With HSE, we obtain for the (11-20) surface plane of RbTlS (space group No. 156) (10.7 Å thick) a mean nearest-neighbor separation of 2.889 Å, a separation of the film's two opposite outermost atomic planes of 9.210 Å and a minimum nearest-neighbour distance of 2.642 Å.
With GGA-PBEsol, we obtain for a neutral Ca_Sb center (site 3 of 3) in Ca2TiPd3Sb4 (space group No. 115) (30-atom supercell) a density of states within about 0.4 eV of the Fermi energy of 0.516 states/eV per atom, a spin polarization ratio near the Fermi energy of 21.39 %, a net spin magnetic moment per cell of 3.975 μ_B and a maximum local spin moment of 1.136 μ_B.
With mBEEF, we obtain for a Zn_Ag center in SrAgAl6 (space group No. 123) (1/4 substitution) a density of states within about 0.4 eV of the Fermi energy of 0.252 states/eV per atom.
With GGA-PBEsol, we obtain for Lu3Se2S2 (space group No. 2) a calculated energy gap of 0.00 eV.
With r²SCAN, we obtain for a neutral Ba interstitial in BaB6 (space group Pm-3m) (56-atom cell, Ba-rich) an E_form of 9.95 eV.
With CAM-B3LYP+SOC, we obtain for γ-Si3N4 a calculated maximum bandgap in the neighbourhood of the Fermi energy of 8.086 eV and a calculated energy gap between occupied and unoccupied states of 8.086 eV. Measurements on it find a band gap of 4.8 eV (cubic spinel, powder, soft X-ray absorption and emission spectroscopy).
With r²SCAN, we obtain for a neutral As_P center in ordered Ga0.75Al0.25P0.5As0.5 (space group No. 42) (32-atom supercell, referenced to the pure elements) an E_form of 0.15 eV.
Calculations on FeCo3B2 (space group No. 42) with r²SCAN (remark: doubtful: the cell and its end members may not have kept one structure) yield a ΔE_mix vs. I4/mcm Fe2B and I4/mcm Co2B of -19.75 meV atom⁻¹.
With vdW-DF2, we obtain for the (100) surface plane of ZrPd7As2 (space group No. 139) (4.0 Å thick) a vacuum work function of 4.97 eV.
With r²SCAN, we obtain for Ni5PdGe3 (space group No. 38) a formation energy from the elements of -0.27 eV/atom.
With r²SCAN, we obtain for Al substituting for Ni in Ni3C (space group R-3c) (16.7% Al) a lattice parameter along the a axis of 4.623 Å, a lattice parameter c of 12.96 Å, a doped-site bond distance d_avg, averaged over the 2 nearest neighbours of 2.074 Å and a ΔV/V (per-atom volumes) of 4.535 %.
Calculations on a neutral Au_i center in ordered AuIn0.5Al1.5 (space group No. 115) (24-atom supercell) with r2SCAN+D3(BJ) yield a density of states within about 0.4 eV of the Fermi energy of 0.242 states/eV per atom.
Calculations on a Li_Zn center in ordered Mg2.5Zn0.5Ga (space group No. 194) (1/6 substitution) with MACE-MPA-0 (machine-learned potential) yield a substitution energy of 0.06 eV.
Calculations on an ultrathin sheet of MnNb2S6 (space group No. 12) (1 monolayer) with PBEsol+DMFT (remark: not the ground state) yield a maximum dynamically screened moment of a d shell in the paramagnetic state of 3.202 μ_B and a maximum instantaneous local moment of a d shell of 3.414 μ_B.
With GGA-PBEsol, we obtain for the (100) surface of Pd4Ag3Ga (space group I4/mmm) (10.4 Å film) a density of states within about 0.2 eV of the Fermi energy of 0.283 states/eV per atom.
Calculations on the (11-20) surface plane of Mg3Hf2 (space group No. 166) (9.5 Å thick) with HSE (remark: doubtful: it includes the strain energy of another functional's geometry) yield a surface energy of 1.33 J/m2.
With LDA, we obtain for a Pb_In center (6-fold site) in NiIn3 (space group No. 136) (1/24 substitution) a density of states within about 0.4 eV of the Fermi energy of 0.505 states/eV per atom.
Calculations on the (0001) surface plane of Rh2In3 (space group No. 164) (16.4 Å thick) with LDA yield a density of states within about 0.2 eV of the Fermi energy of 0.519 states/eV per atom.
Calculations on InGaAsSb (space group P2221) with HSE12+SOC yield a calculated direct band gap of 0.218 eV.
With revM06, we obtain for a neutral Cs_i center in CsMnO6At (space group No. 149) (27-atom supercell) (remark: doubtful) a calculated maximum bandgap in the neighbourhood of the Fermi energy of 1.761 eV.
Calculations on ordered PtS0.4Se1.2Te0.4 (space group No. 8) with OFR2 yield a density of states within about 0.4 eV of the Fermi energy of 0.259 states/eV per atom.
Calculations on a neutral Al-on-As antisite (next to 3 Al and 1 In) in InAlPAs (space group R3m) (32-atom cell) with LDA yield a calculated energy gap between occupied and unoccupied states of 0.000 eV.
With r²SCAN, we obtain for Mg3La3AuIn2 (space group No. 157) a density of states within about 0.4 eV of the Fermi energy of 0.801 states/eV per atom.
With GGA-PBEsol, we obtain for the (11-20) surface plane of ordered CdS0.2Se0.2Te0.6 (space group No. 160) (8.9 Å thick) an electron affinity of 4.10 eV.